hybrid DFT (HSE06) predicts that Ca4SrTe5 (space group R-3m) has a calculated smallest direct gap of 3.373 eV.
PET-OMat-S (machine-learned potential) gives Mo₃RuIrPt (space group Amm2) an atomic volume of 15.1 Å³/atom.
DFT-PBEsol gives Pb5HgS6 (space group C2/m) (+1.6% biaxial strain in the (001) plane) an atomic volume of 25.1 Å³/atom.
DFT (r2SCAN) predicts that Ni₃Cu₇ (space group C2/m) has a ΔHf of 0.03 eV/atom.
MACE-MPA-0 (machine-learned potential) predicts that SrCaPb₄O₁₀ (space group P1) has a bulk modulus B0 of 90 GPa.
In experiments on Ta2SnO6 (Cc) at ambient pressure, the volume is 12.85 Å³/atom (diffraction). MACE-MPA-0 (machine-learned potential) gives Ta₂SnO₆ (space group C2/c) (at a pressure of 5 GPa) an atomic volume of 12.8 Å³/atom.
DFT (r2SCAN) predicts that Fe3Co4Si (space group P4/mmm) has a magnetization M of 1.94 μB per atom.
DFT (r2SCAN) predicts that Pb4Sn3S6Se (space group Cm) (+2% uniaxial strain along [010]) has a calculated smallest direct gap of 0.385 eV.
rVV10 gives FeSn₂C₆P₆ (space group P3̄1m) a ΔHf of 0.92 eV/atom.
rev-vdW-DF2 gives HfTi2PdNi3As4 (space group Pm) (remark: doubtful: it includes the strain energy of another functional's geometry) a ΔHf of -0.71 eV/atom.
WC predicts that MnFe₅Al₄ (space group P4/mmm) has a N(E) within ~0.2 eV of EF of 1.110 states/eV per atom, a degree of spin polarisation around EF of -14.97 % and a largest local magnetic moment (spin contribution) of 1.724 μB.
v2-sregTM predicts that VSeS (space group Pm) (ferromagnetic order) has a N(E) within ~0.4 eV of EF of 0.463 states/eV per atom, a degree of spin polarisation around EF of -9.78 % and a largest local magnetic moment (spin contribution) of 0.827 μB.